DFT results

Q: What does vdW-DF2 give for P1 Rb3 Se4 (I-43m)?
A: The hole eff. mass (directional harmonic avg.) is 1.524 mₑ.

Q: What does bond-order (force field) give for Cd5 Se3 Te2 (Imm2) ((010) biaxial strain, ε = -0.8%)?
A: The mean atomic volume is 29.7 A^3/atom.

Task: estimate the r2SCAN result for Al2 In1 N3 (P3m1) (uniaxial [0001] strain of +3%).
Answer: calculated E_g 1.28 eV

Task: estimate the DD-RSH-CAM result for CdPb2S3 (Immm) (+1.6% biaxial strain in the (001) plane).
Answer: calculated minimum direct band gap 1.720 eV

Q: What does PBEsol give for Al1 Ga2 In3 Sb6 (C222)?
A: The G_VRH is 24.42 GPa, the E_Hill is 62.39 GPa, the ν (Hill average) is 0.277, the empirical-model Hv is 3.687 GPa, the polycrystalline longitudinal sound velocity is 3.819 km/s and the shear sound speed (polycrystalline) is 2.120 km/s.

Task: estimate the LDA result for Zn2SSe (I-42d).
Answer: mean atomic volume 20.2 A^3/atom

Q: What does LDA give for La2 Pt1 (I4/mcm) (lattice parameters set to La₂Ni values)?
A: The mean density of states in a window of roughly ±0.2 eV centred on E_F is 1.008 states/eV per atom.

Task: estimate the PBEsol result for Ba1 Cu2 S2 (I4₁/amd).
Answer: mean atomic volume 24.0 A^3/atom
In the lab, Ba1 Cu2 S2 (Pnma) shows a volume of 19.51 Å³/atom (diffraction).

Task: estimate the HSE06 result for ZrRuNiZn (Pmmm).
Answer: mean density of states in a window of roughly ±0.2 eV centred on E_F 0.185 states/eV per atom and average v_F 5.232 10⁵ m/s

Q: What does PBEsol give for Hg6 S3 Se1 Te2 (C2/m)?
A: The ΔH_f is -0.06 eV/atom.

Task: estimate the r2SCAN result for Al1 In1 N2 (R-3m) ((11-20) biaxial strain, ε = -0.8%).
Answer: mean atomic volume 10.3 A^3/atom

Task: estimate the r2SCAN result for N2 Ta1 Zr1 (P-62m).
Answer: ΔH_f -1.37 eV/atom

Q: What does LDA give for FeSi-type rhenium monosilicide?
A: The mean atomic volume is 13.3 A^3/atom.
Measurements on ReSi (P213) find a volume of 13.61 Å³/atom (diffraction).

Q: What does LDA give for Cd1 Mn1 S2 (Pmm2) (remark: not the ground state)?
A: The maximum spin magnetic moment on a single atom is 4.507 μ_B.

Q: What does RPA@r2SCAN give for MgSnO3 (R-3c) (remark: doubtful: it includes the strain energy of another functional's geometry)?
A: The ΔH_f is -2.28 eV/atom.

Q: What does GFN1-xTB (tight binding) give for Al4 N1 P3 (Cm)?
A: The bulk modulus B is 72 GPa.

Q: What does PBEsol give for LaTaO4 (Cmc21) (+3% biaxial strain in the (100) plane)?
A: The mean atomic volume is 14.1 A^3/atom.
In experiments on unstrained LaTaO4 (Cmc21), the volume is 13.70 Å³/atom (diffraction).

Q: What does PET-OMat-S (machine-learned potential) give for Ca1 Ge1 P1 Ru2 (I4mm)?
A: The elastic stiffness constant C44 is 60.37 GPa, the ν (Hill average) is 0.246, the polycrystalline longitudinal sound velocity is 5.520 km/s, the shear sound speed (polycrystalline) is 3.205 km/s and the Debye temperature (elastic) is 409.7 K.

Task: estimate the r2SCAN+rVV10 result for Mo3S2Se4 (P-3m1).
Answer: softest optical mode frequency at q = 0 (negative if unstable) 18.64 cm^-1

Q: What does TPSS give for Co3 Ge1 (Pm-3m)?
A: The mean density of states in a window of roughly ±0.2 eV centred on E_F is 1.428 states/eV per atom, the average v_F is 1.576 10⁵ m/s, the spin polarization around the Fermi energy is -76.25 % and the maximum spin magnetic moment on a single atom is 1.068 μ_B.

Q: What does BLYP give for Ag1 B1 (I4/mmm)?
A: The calculated E_g is 0.00 eV.

Task: estimate the r2SCAN+rVV10 result for Se5 Sn4 Te3 (P3m1) (remark: without LO-TO splitting).
Answer: highest Γ-point phonon frequency 197 cm^-1

Q: What does RPA@r2SCAN give for BeO (P42/mnm)?
A: The ΔH_f is -3.05 eV/atom.
In experiments on BeO (α, P63mc), the formation enthalpy is -145.4 kcal/mol, or -3.153 eV/atom (298 K).

Task: estimate the r2SCAN result for C15 YbCo₂ ((001) biaxial strain, ε = +3%).
Answer: mean atomic volume 15.1 A^3/atom
When unstrained YbCo2 (Fd-3m) is measured, the volume is 15.04 Å³/atom (diffraction).